Calculated properties

ZrTi3N4 (space group C2/m), +3% biaxial strain in the (010) plane, other dimensions held by PBE -> average distance from each atom to its closest neighbor 2.148 Å, shortest bond length from Ti to its first coordination sphere 2.111 Å, distance from titanium to the furthest atom in its first coordination sphere 2.357 Å
Ba2VNbO6 (space group P4/mmm) by MS2 -> magnetic moment 0.2 μB/atom
ordered W0.5Mo0.5Se3 (space group P4mm) by rSCAN (remark: doubtful: it includes the strain energy of another functional's geometry) -> E_form 0.1 eV per atom
BN (space group Fmm2), -1.5% biaxial strain in the (010) plane by rev-vdW-DF2 (remark: without LO-TO splitting) -> highest phonon wavenumber at q = 0 (without LO–TO splitting) 1427 cm⁻¹; vs expt.: unstrained BN (hexagonal, AA' stacking, P63/mmc): highest zone-centre phonon 1366 cm⁻¹ (Raman spectroscopy)
L21 Co2FeAl, [001] axis strained uniaxially by +1% by EAM (force field) -> strain energy Es 0.382 meV/atom, uniaxial stress (tension positive) 0.997 GPa
hafnium orthosilicate (space group Cmmm) by PBE -> static dielectric constant 25; vs expt.: HfSiO4 (amorphous): static permittivity 15
SrSnS2 (space group P21/c) by PBEsol -> E_form -1.4 eV per atom
Ba2PtAuAs2 (space group P-6m2), -1.5% biaxial strain in the (11-20) plane by PBE -> cell parameter a 4.422 Å, cell length c 9.373 Å, crystallographic density Dx 8.432 g cm⁻³, average distance from each atom to its closest neighbor 2.831 Å, shortest bond length from Pt to its first coordination sphere 2.550 Å, distance from platinum to the furthest atom in its first coordination sphere 2.580 Å
lanthanum scandate (space group P3m1) by r2SCAN -> theoretical VBM–CBM gap 4.0 eV; vs expt.: LaScO3 (Pnma): band gap 6.0 eV (onset of optical conductivity)
MoN (space group F-43m) by PET-OMAD-S (machine-learned potential) -> ΔE relative to P63mc 413.3 meV/atom
copper(II) oxide (space group P63/mmc) by MACE-MPA-0 (machine-learned potential) -> E_form -0.5 eV per atom; vs expt.: CuO (tenorite, C2/c): formation enthalpy -0.8152 eV/atom (298 K)
cubic Rb2SiF6 (space group Fm-3m) by PBE (remark: doubtful) -> lowest optical-branch frequency at the BZ center (negative for an imaginary mode) 52.89 cm⁻¹
ScAg2 (space group I4/mmm) by r2SCAN -> D(E) averaged from about 0.2 eV below to about 0.2 eV above EF 0.370 states/eV per atom, average band velocity magnitude at EF 5.531 10⁵ m/s
Ta2NbSi3C6 (space group P3m1) by r2SCAN+D3(BJ)+SOC -> D(E) averaged from about 0.4 eV below to about 0.4 eV above EF 0.307 states/eV per atom
CsCdCl3 (space group R3m), on the lattice of CsGeCl3 by PET-OMat-S (machine-learned potential) -> incompressibility 15 GPa
LiNbCl3 (space group P63/mmc) by PBE -> mean atomic volume 29 A^3/atom